Simulation summary

| Compound | Space group | Case | Functional | Remark | Result | observed |
|---|---|---|---|---|---|---|
| Al1 In3 S4 | Pm, #6 | - | HSE06 | - | calculated E_gap 2.08 eV | - |
| Cd1 Cl6 Rb1 Sb1 | P312, #149 | (0001) in-plane biaxial strain of +2.4%, no out-of-plane cell relaxation | BLYP | - | calculated E_gap 3.40 eV | - |
| Au2Mg3 | R-3m | - | r²SCAN | - | atomic volume 19.9 Å3/atom | - |
| Cu1 O7 P2 Zn1 | C2, #5 | - | SevenNet-l3i5 (machine-learned potential) | - | atomic volume 11.3 Å3/atom | - |
| Ir2 Mg1 Ta1 | P4/mmm, #123 | - | PBEsol+SOC | doubtful: the cell is unstable against strain in DFT | elastic constant C11 144.3 GPa; elastic constant C12 296.8 GPa; elastic constant C13 138.5 GPa; elastic constant C33 281.1 GPa; elastic constant C44 93.06 GPa | - |
| La8 S1 Sb2 Se1 Te4 | C2/m, #12 | - | r²SCAN+SOC | - | N(E) within ~0.4 eV of EF 0.528 states/eV per atom | - |
| B1 Ga1 In2 N4 | R3m, #160 | - | HSE06 | - | calculated smallest valence-to-conduction band gap at the same k-point 1.458 eV | - |
| Ca1 Cd1 O1 S1 | P63mc, #186 | ε = +1.5% along [0001], all other strain components zero | LDA | - | average electron effective mass 0.24 m_0 | - |
| Bi1 Pd5 | Cmme, #67 | - | WC | - | calculated E_gap 0.00 eV | - |
| C5 Si3 Ta1 Ti1 | Cm, #8 | - | EV93 | - | calculated E_gap 0.00 eV | - |
| Cs2 F6 Li1 Rh1 | P-3m1, #164 | [11-20] axis strained uniaxially by +1% | PBEsol | - | calculated E_gap 2.20 eV | - |
| K1 Ni2 P2 Sb2 | Immm, #71 | - | PBEsol | - | N(E) within ~0.2 eV of EF 0.416 states/eV per atom | - |
| tetrabasic lead sulfate (Pb5SO8) | - | (001)-plane biaxial strain: +1% | PET-OMAD-S (machine-learned potential) | - | ΔE vs. the undeformed cell 0.615 meV per atom; mean biaxial stress (tension positive) 0.499 GPa | - |
| Nb3 O6 W1 | R3, #146 | - | r²SCAN | - | atomic volume 11.3 Å3/atom | - |
| Ba1 Rh1 Si1 | P213, #198 | - | r²SCAN | - | atomic volume 24.4 Å3/atom | - |
| AgCd2AlSe4 | I-42m | - | PET-MAD-S 1.6+D3(BJ) (machine-learned potential) | - | lowest zone-centre optic mode frequency (negative when imaginary) 32.96 1/cm | - |
| Ag2 Bi2 Ca2 S3 Se3 | Pm, #6 | keeping the Sr2Ag2Bi2Se3S3 lattice | optB88-vdW | - | calculated smallest valence-to-conduction band gap at the same k-point 0.926 eV | - |
| Ag2 Au6 In1 Sb1 | C2, #5 | - | PBEsol | - | ΔHf -0.06 eV atom⁻¹ | - |
| ScNbZr2Ti4As4 | Amm2 | - | r²SCAN | - | N(E) within ~0.4 eV of EF 0.585 states/eV per atom | - |
| Mn2AlB2 MAB phase | - | (100)-plane biaxial strain: +1.2% | HSE06 | - | N(E) within ~0.2 eV of EF 0.115 states/eV per atom; spin polarisation near the Fermi level 96.56 %; largest atomic spin magnetic moment 0.633 μB; ΔE vs. the undeformed cell 4.289 meV per atom; mean biaxial stress (tension positive) 6.235 GPa | unstrained Mn2AlB2 (Cmmm): ordered moment = 0.71 μB (for Mn, 1.6 K, neutron powder diffraction) |
| C8H6N2O2S4 | P-1, #2 | P = 6 GPa | PET-OMat-S+D3(BJ) (machine-learned potential) | - | atomic volume 9.6 Å3/atom | C8H6N2O2S4 (P-1) at ambient pressure: volume = 12.81 Å³/atom (298 K, diffraction) |
| Al1 In3 Sb4 | P4/mmm, #123 | - | MS-B86bl | - | atomic volume 27.0 Å3/atom | - |
| Br6 K2 V1 | Fm-3m, #225 | antiferromagnetic order between adjacent (111) planes | mBEEF | doubtful: it includes the strain energy of another functional's geometry | total energy referenced to the ferromagnetically initialised calculation -75.67 meV per V atom | - |
| Mo1 Ta6 | I4/mmm, #139 | - | EAM (force field) | - | atomic volume 17.6 Å3/atom | - |
| In4GaSb5 | I-4 | - | r²SCAN | - | atomic volume 33.9 Å3/atom | - |
| B2 Ba1 O6 Sc1 | R-3, #148 | [1-100] axis strained uniaxially by +2% | LDA | - | N(E) within ~0.2 eV of EF 0.491 states/eV per atom | - |
| Ir2 Mo5 Nb1 | P-4m2, #115 | - | MS1 | doubtful: it includes the strain energy of another functional's geometry | ΔHf -0.16 eV atom⁻¹ | - |
| Cu4 In4 Mg3 Pb3 | C2/m, #12 | C2/m ordering, 75% unlike pairs | r²SCAN | - | N(E) within ~0.4 eV of EF 0.334 states/eV per atom | - |
| HfNbPtS6 | P3m1 | - | r²SCAN+D3(BJ) | - | atomic volume 20.1 Å3/atom | - |
| CrNb4 | I4/m | - | PBEsol | - | atomic volume 16.2 Å3/atom | - |
| Al8 Ir3 Pt2 Rh3 | Fmm2, #42 | Fmm2 ordering, 71% unlike pairs | rev-vdW-DF2 | - | N(E) within ~0.4 eV of EF 0.275 states/eV per atom | - |
| Ga2 Ni6 Zn1 | C2/m, #12 | - | PBEsol | without LO-TO splitting | highest optical phonon frequency at Γ 263 1/cm | - |